DFT results

Task: estimate the HSE06 result for CuSiSr [I41md].
Answer: min. optical phonon freq. at Γ (imag. as negative) 100.7 1/cm

Q: What does PBEsol give for Ag2O5Sc2Se2Sr3 [I4/mmm] (remark: without LO-TO splitting)?
A: The maximum zone-center phonon frequency (no LO-TO splitting) is 744 1/cm.

Task: estimate the r2SCAN result for ordered In0.5GaAl0.5O3 [R-3] ((0001) in-plane biaxial strain of +1.5%).
Answer: E_strain 7.381 meV per atom and average in-plane stress (σxx + σyy)/2 (tensile > 0) 7.366 GPa

Q: What does HSE06 give for Ba2Cl6RbTl [R3]?
A: The elastic Debye temperature θD is 128.4 K.

Q: What does PBEsol give for La3ScSe4O4 [C2] (remark: doubtful: the cell and its end members may not have kept one structure)?
A: The excess enthalpy over a mechanical mixture of Cmce ScSeO and Cmce LaSeO is 22.44 meV per atom.

Q: What does LDA give for InPt2Si2 [C2/m] (remark: doubtful: it includes the strain energy of another functional's geometry)?
A: The formation enthalpy is -0.53 eV/atom.

Q: What does LDA give for ordered PbSe0.5S0.25Te0.25 [Pm]?
A: The theoretical direct band gap is 0.758 eV.

Q: What does PBEsol give for ordered Cd0.75Hg0.25Te [R3m] (remark: doubtful: the gap is so narrow that the bands may be crossed or inverted)?
A: The theoretical bandgap energy is 0.13 eV.
In experiments on Cd0.75Hg0.25Te (alloy, F-43m), the optical gap is 1.03 eV (film, electrodeposited, annealed at 300 C, optical absorption).

Task: estimate the HLE17 result for Cl2Pb2SiSr [Immm].
Answer: theoretical bandgap energy 0.00 eV

Q: What does LDA give for ThCr2Si2-type Co2LaP2 [I4/mmm] (under 2 GPa)?
A: The magnetization M is 0.17 Bohr magnetons per atom.
In experiments on Co2LaP2 (I4/mmm) at ambient pressure, the saturation moment per atom is 0.16 μB.

Task: estimate the MACE-MPA-0 (machine-learned potential) result for ordered MgHfAs0.5P1.5 [Pm] (under 3 GPa) (remark: without LO-TO splitting).
Answer: maximum zone-center phonon frequency (no LO-TO splitting) 318 1/cm

Q: What does PBEsol give for BiCrO3 [R3c]?
A: The largest local spin magnetic moment μ_spin is 2.363 Bohr magnetons.
In the lab, BiCrO3 (C2/c) shows an ordered moment of 2.55 μB (for Cr, by neutron diffraction).

Q: What does HSE06 give for Al2MnV [F-43m]?
A: The min. optical phonon freq. at Γ (imag. as negative) is 176.7 1/cm.

Q: What does PBEsol give for Cs2GeHgSe4 [I-42m]?
A: The electron effective mass is 0.47 m0.

Task: estimate the rev-vdW-DF2 result for BaSbSi [P-6m2].
Answer: mean density of states in a window of roughly ±0.2 eV centred on EF 0.526 states/eV per atom and average Fermi velocity 6.372 10⁵ m/s

Task: estimate the r2SCAN+rVV10 result for FeHCl6 [C2/m] (at 2 GPa).
Answer: lattice parameter a 5.835 Å, length of lattice vector b 9.889 Å, unit cell dimension c 5.757 Å, density 2.929 g/cm3, average nearest-neighbor distance 1.944 Å and mean bond length between the Fe site and its 6 nearest neighbours 2.220 Å

Q: What does r2SCAN give for IrPS [Pmn21]?
A: The electron effective mass is 0.48 m0.

Q: What does HSE06 give for Hf3In2Ru [P4/mmm] (remark: doubtful: it includes the strain energy of another functional's geometry)?
A: The formation enthalpy is -0.41 eV/atom.

Task: estimate the HSE06 result for BaCdCl6Sr [Imm2].
Answer: theoretical bandgap energy 4.22 eV

Task: estimate the r2SCAN+SOC result for Sc2S [P63mc].
Answer: atomic volume 20.7 Å³/atom

Q: What does r2SCAN give for CdLi3Rh2 [Cmmm]?
A: The atomic volume is 14.5 Å³/atom.

Task: estimate the r2SCAN result for Zr3Zn [Pmmm].
Answer: theoretical bandgap energy 0.00 eV

Q: What does HSE06 give for BaCN2 [R-3m]?
A: The atomic volume is 20.4 Å³/atom.

Q: What does HSE06 give for ordered K1.5Na0.5WO4 [P-3m1]?
A: The theoretical bandgap energy is 6.47 eV.

Q: What does r2SCAN0 give for ordered SrGaAlTe0.5S3.5 [Cm] (+2.4% strain along [100], no Poisson relaxation)?
A: The theoretical direct band gap is 4.712 eV.

Task: estimate the r2SCAN+rVV10+SOC result for TiW3 [Pmm2].
Answer: formation enthalpy 0.09 eV/atom

Q: What does PBEsol give for AuH2Li [R-3m] (-3% strain along [11-20], no Poisson relaxation)?
A: The E_strain is 2.460 meV per atom and the longitudinal stress in uniaxial tension (+) or compression (−) is -2.223 GPa.

Q: What does vdW-DF3-opt1 give for AsB3GaSb3 [Pmm2]?
A: The formation enthalpy is 0.27 eV/atom.

Q: What does HSE06 give for BaF5Zn [C2/c]?
A: The mean density of states in a window of roughly ±0.4 eV centred on EF is 0.378 states/eV per atom.

Q: What does LDA give for GaRhSr [P4/nmm]?
A: The formation enthalpy is -0.67 eV/atom.

Q: What does PBEsol give for Ge2HfPd [P4/mmm] (remark: without LO-TO splitting)?
A: The maximum zone-center phonon frequency (no LO-TO splitting) is 210 1/cm.

Task: estimate the OFR2 result for Al2CoNi [P4/mmm].
Answer: atomic volume 11.5 Å³/atom